DFT results

- tistarite (O3Ti2), (0001) face, 7.0 Å film: DFT-PBEsol work function 3.13 eV [experiment: O3Ti2 (R-3c): work function 3.9 eV (single crystal, (10-12) face, UHV cleaved)]
- InAl3As4 (I4/mmm), (100) surface, 10.7 Å film: DFT-PBEsol work function 4.75 eV
- SiTi, thin film exposing the (100) face, about 11 Å thick: DFT-PBE work function 3.83 eV
- HfC, (001) film, about 12 Å thick, with Ti for the outermost Hf: DFT-PBE work function 4.84 eV
- (100) ordered W0.5Mo0.5Si2 surface (Cmmm), 9.1 Å film: DFT-PBEsol work function 4.39 eV
- TiNiAl4 (Amm2), (010) surface, 3.9 Å film: DFT-PBEsol work function 4.30 eV
- (100) CaNiP2Zn surface (I-4m2), 7.7 Å film: DFT-PBE work function 3.57 eV
- B2 NiAl (Pm-3m), (110) surface, 12.1 Å film: DFT-PBEsol work function 4.83 eV [experiment: work function 4.8 eV (single crystal, (110) face)]
- (110) bcc W surface, 8.9 Å film: DFT-PBEsol work function 4.89 eV [experiment: work function 5.25 eV ((110) face, clean surface before Cs exposure)]
- (10-10) C2MnNb surface (P63/mmc), 12.2 Å film: DFT-PBEsol (remark: doubtful) work function 4.63 eV
- (100) Al4Ni3Pt surface (Cmmm), 8.7 Å film: DFT-r2SCAN work function 4.30 eV
- (0001) hcp Cu surface (P63/mmc), 16.6 Å film: DFT-PBE work function 4.82 eV [experiment: Cu (phase not stated): work function 4.65 eV (clean surface in vacuum)]
- (0001) hexagonal Si2V surface, 10.6 Å film: DFT-r2SCAN (remark: doubtful) work function 4.08 eV [experiment: Si2V (P6222): work function 3.2 eV (298 K)]
- Al, thin film exposing the (10-10) face, about 7 Å thick, with Ru for the outermost Al: RPBE work function 4.08 eV
- (110) rock-salt SbY surface, 13.0 Å film: DFT-PBEsol work function 4.00 eV
- Se2SnTe2Zr (Pm), 2D sheet, 2 layers: PBE+D3(BJ) (remark: doubtful) work function 5.39 eV
- (010) Al6As2PSb3 surface (Cm), 6.2 Å film: DFT-PBE (remark: doubtful) work function 5.11 eV
- CuS2 (Pa-3), (001) surface, 5.7 Å film: r2SCAN+D3(BJ) work function 5.42 eV
- (0001) Mo3Sn surface (P63/mmc), 4.7 Å film: DFT-PBEsol work function 4.77 eV
- (010) MoTi surface (Cmmm), 13.8 Å film: DFT-r2SCAN work function 4.77 eV
- HfTiGeSi3 (C2), (100) surface, 8.6 Å film: RPBE work function 3.94 eV
- HfTiSi2 (Pmn21), (100) surface, 7.4 Å film: DFT-PBEsol work function 3.84 eV
- Mo, thin film exposing the (001) face, about 8 Å thick: DFT-r2SCAN work function 3.86 eV
- (001) eta-AuSn4 surface (Ccce), 9.8 Å film: DFT-PBE work function 4.31 eV
- NbPtS4, 2D sheet: DFT-PBE work function 5.30 eV
- (100) AsGa2InSb2 surface (I-4m2), 5.5 Å film: PBE+D3 work function 4.24 eV
- S2V (P-3m1), 2D sheet, 4 layers: DFT (LDA) work function 5.77 eV
- (110) SZr surface (P4/nmm), 7.7 Å film: RPBE work function 2.77 eV
- AgCu, thin film exposing the (001) face, about 9 Å thick: DFT-PBEsol work function 4.57 eV
- (100) CoGeNiSi surface (P21), 4.6 Å film: WC work function 4.57 eV
- (010) As2CrV surface (Pmc21), 6.2 Å film: DFT-PBEsol work function 3.37 eV
- (111) B6Y surface (Pm-3m), 11.7 Å film: DFT-r2SCAN work function 4.16 eV [experiment: B6Y (Pm-3m): work function 2.2 eV]